Calculated properties

BaCo2Ge2 (#139) by PBEsol -> cell parameter a 3.963 Å, c-axis lattice parameter 11.97 Å, ρ_calc 7.074 g/cm³, nearest-neighbor distance averaged over all atoms 2.509 Å; vs measured: a = 4.086, c = 11.779 Å (X-ray diffraction)
AuZn5 (#189), at 2.5 GPa by r2SCAN -> cell parameter a 4.752 Å, c-axis lattice parameter 4.356 Å, ρ_calc 10.21 g/cm³, nearest-neighbor distance averaged over all atoms 2.687 Å, d_min(Au–first shell) 2.719 Å, maximum first-shell bond length around gold 2.744 Å
Li3Tl (#225), at 3 GPa by r2SCAN -> cell parameter a 6.427 Å, ρ_calc 5.635 g/cm³, nearest-neighbor distance averaged over all atoms 2.783 Å, d_min(Tl–first shell) 2.783 Å, maximum first-shell bond length around thallium 2.783 Å, volume change -9.369 %; vs measured: Li3Tl (Fm-3m) at ambient pressure: a = 6.671 Å (diffraction)
Y2ScInN4 (#99), -2% biaxial strain in the (001) plane by r2SCAN -> cell parameter a 3.311 Å, c-axis lattice parameter 9.607 Å, ρ_calc 6.207 g/cm³, nearest-neighbor distance averaged over all atoms 2.292 Å, d_min(Sc–first shell) 2.245 Å, maximum first-shell bond length around scandium 2.341 Å
CdInGaSe2Te2 (#5), -2.4% uniaxial strain along [001] by r2SCAN -> cell parameter a 8.506 Å, b 11.61 Å, c-axis lattice parameter 6.010 Å, ρ_calc 5.391 g/cm³, nearest-neighbor distance averaged over all atoms 2.549 Å, d_min(In–first shell) 2.620 Å
SrCaBr2 (#166) by r2SCAN -> cell parameter a 4.364 Å, c-axis lattice parameter 29.36 Å, ρ_calc 2.958 g/cm³, nearest-neighbor distance averaged over all atoms 3.079 Å, d_min(Br–first shell) 3.045 Å, maximum first-shell bond length around bromine 3.184 Å
Ca2Cu2SiGe (#187) by PBEsol -> cell parameter a 4.099 Å, c-axis lattice parameter 8.079 Å, ρ_calc 4.351 g/cm³, nearest-neighbor distance averaged over all atoms 2.610 Å
Ta2Nb2VN5 (P3m1) by r2SCAN -> cell parameter a 2.912 Å, c-axis lattice parameter 14.16 Å, ρ_calc 10.68 g/cm³, nearest-neighbor distance averaged over all atoms 2.186 Å
HfTa3C2As2 (#156) by r2SCAN -> cell parameter a 3.347 Å, c-axis lattice parameter 11.96 Å, ρ_calc 12.80 g/cm³, nearest-neighbor distance averaged over all atoms 2.343 Å
Zn2SnSiAs4 (#121) by HSE06 -> cell parameter a 5.710 Å, c-axis lattice parameter 11.50 Å, ρ_calc 5.114 g/cm³, nearest-neighbor distance averaged over all atoms 2.429 Å, d_min(Zn–first shell) 2.457 Å, maximum first-shell bond length around zinc 2.457 Å
osmium tetroxide (OsO4) (#121) by HSE06+D3 -> cell parameter a 4.678 Å, c-axis lattice parameter 8.099 Å, ρ_calc 4.763 g/cm³; vs measured: OsO4 (monoclinic, C2/c): density 4.906 g/cm³ (295 K)
InAl2B2As5 (Imm2) by HSE06 -> cell parameter a 3.766 Å, b 19.54 Å, c-axis lattice parameter 5.333 Å, ρ_calc 4.781 g/cm³, nearest-neighbor distance averaged over all atoms 2.235 Å, mean bond length at the B site for 4-fold coordination 2.162 Å
MgLaCuP2 (#156), -0.8% biaxial strain in the (11-20) plane by r2SCAN -> cell parameter a 4.128 Å, c-axis lattice parameter 6.868 Å, ρ_calc 4.700 g/cm³, nearest-neighbor distance averaged over all atoms 2.564 Å, d_min(Cu–first shell) 2.472 Å, maximum first-shell bond length around copper 2.592 Å
CaLa (#164) by r2SCAN -> cell parameter a 3.844 Å, c-axis lattice parameter 12.75 Å, ρ_calc 3.643 g/cm³, nearest-neighbor distance averaged over all atoms 3.738 Å
stannite-type Cu2ZnSiTe4, +1.5% uniaxial strain along [110] by r2SCAN -> cell parameter a 6.023 Å, c-axis lattice parameter 11.80 Å, ρ_calc 5.671 g/cm³, nearest-neighbor distance averaged over all atoms 2.574 Å, d_min(Zn–first shell) 2.674 Å, maximum first-shell bond length around zinc 2.691 Å; vs measured: unstrained Cu2ZnSiTe4 (stannite, I-42m): a = 5.972, c = 11.797 Å (300 K), density 5.77 g/cm³ (300 K, X-ray)
Sr2CuO3 (Immm) by r2SCAN -> cell parameter a 3.510 Å, b 3.929 Å, c-axis lattice parameter 12.59 Å, ρ_calc 5.486 g/cm³, nearest-neighbor distance averaged over all atoms 2.133 Å, mean bond length at the Cu site for 4-fold coordination 1.952 Å; vs measured: a = 12.72, b = 3.904, c = 3.496 Å (orthorhombic chain cuprate, powder X-ray diffraction, on the paper's own axes)
CoPt2Cu (#47) by PBEsol -> cell parameter a 2.706 Å, b 3.586 Å, c-axis lattice parameter 5.410 Å, ρ_calc 16.22 g/cm³, nearest-neighbor distance averaged over all atoms 2.618 Å
KAuCl2 (C2/m) by PBEsol -> cell parameter a 8.587 Å, b 4.957 Å, c-axis lattice parameter 7.628 Å, ρ_calc 3.387 g/cm³, nearest-neighbor distance averaged over all atoms 2.474 Å, mean nearest-neighbour (NN) separation for chlorine 2.253 Å
Ca2IrGaN (#123) by r2SCAN -> cell parameter a 5.001 Å, c-axis lattice parameter 3.787 Å, ρ_calc 6.244 g/cm³, nearest-neighbor distance averaged over all atoms 2.385 Å, mean bond length at the Ga site for 8-fold coordination 3.136 Å
In2TeS (#31), +2% uniaxial strain along [001] by r2SCAN -> cell parameter a 4.219 Å, b 5.026 Å, c-axis lattice parameter 11.27 Å, ρ_calc 5.410 g/cm³, nearest-neighbor distance averaged over all atoms 2.640 Å, d_min(S–first shell) 2.549 Å
NbIr2Cu (P4/mmm) by r2SCAN -> cell parameter a 3.983 Å, c-axis lattice parameter 3.621 Å, ρ_calc 15.64 g/cm³, nearest-neighbor distance averaged over all atoms 2.691 Å
GaAl3P3Sb (#8), at 4 GPa by HSE06 -> cell parameter a 14.58 Å, b 3.922 Å, c-axis lattice parameter 6.780 Å, ρ_calc 3.533 g/cm³, nearest-neighbor distance averaged over all atoms 2.373 Å, d_min(Ga–first shell) 2.389 Å
strontium peroxide (SrO2) (#15), at 2.5 GPa by PBEsol -> cell parameter a 7.164 Å, b 3.753 Å, c-axis lattice parameter 7.307 Å, ρ_calc 4.619 g/cm³, nearest-neighbor distance averaged over all atoms 1.826 Å, d_min(O–first shell) 1.487 Å; vs measured: SrO2 (tetragonal, I4/mmm) at ambient pressure: density 4.78 g/cm³ (298 K)
CaAu2AgZn2 (P-3m1) by r2SCAN -> cell parameter a 4.464 Å, c-axis lattice parameter 6.650 Å, ρ_calc 9.732 g/cm³, nearest-neighbor distance averaged over all atoms 2.731 Å
Y3PdAg2 (#123) by r2SCAN -> cell parameter a 3.565 Å, c-axis lattice parameter 10.86 Å, ρ_calc 7.087 g/cm³, nearest-neighbor distance averaged over all atoms 3.084 Å, d_min(Y–first shell) 3.046 Å, maximum first-shell bond length around yttrium 3.717 Å
disodium cyanamide (Na2CN2) (#12) by r2SCAN -> cell parameter a 5.015 Å, b 4.953 Å, c-axis lattice parameter 5.441 Å, ρ_calc 2.235 g/cm³, nearest-neighbor distance averaged over all atoms 1.701 Å, cell angle beta (conventional cell) 109.0 deg
KBiO2 (#15) by r2SCAN -> cell parameter a 7.855 Å, b 7.959 Å, c-axis lattice parameter 5.967 Å, ρ_calc 6.085 g/cm³, nearest-neighbor distance averaged over all atoms 2.241 Å, cell angle beta (conventional cell) 125.0 deg; vs measured: a = 7.831, b = 7.909, c = 5.969 Å (single crystal, single-crystal diffraction, on the paper's own axes)
In3AlNP3 (#8) by r2SCAN -> cell parameter a 13.16 Å, b 3.857 Å, c-axis lattice parameter 6.815 Å, ρ_calc 4.679 g/cm³, nearest-neighbor distance averaged over all atoms 2.308 Å, cell angle beta (conventional cell) 101.1 deg
Sn4SSe3 (R-3m), -1.2% uniaxial strain along [1-100] by r2SCAN -> cell parameter a 4.185 Å, c-axis lattice parameter 41.49 Å, ρ_calc 5.845 g/cm³, nearest-neighbor distance averaged over all atoms 2.961 Å, d_min(Sn–first shell) 2.909 Å, maximum first-shell bond length around tin 3.003 Å
Y2CuZnAs2O2 (P-4m2), +0.8% biaxial strain in the (110) plane by r2SCAN -> cell parameter a 3.869 Å, c-axis lattice parameter 9.074 Å, ρ_calc 5.973 g/cm³, nearest-neighbor distance averaged over all atoms 2.369 Å, d_min(As–first shell) 2.505 Å, maximum first-shell bond length around arsenic 2.505 Å
BaSrPt2Ge6 (#38) by PBEsol -> cell parameter a 6.377 Å, b 6.416 Å, c-axis lattice parameter 10.11 Å, ρ_calc 8.438 g/cm³, nearest-neighbor distance averaged over all atoms 2.663 Å
Mg2AsP7 (#1), -1% biaxial strain in the (001) plane by HSE06 -> cell parameter a 5.084 Å, b 5.149 Å, c-axis lattice parameter 7.642 Å, ρ_calc 2.855 g/cm³, nearest-neighbor distance averaged over all atoms 2.273 Å, d_min(As–first shell) 2.287 Å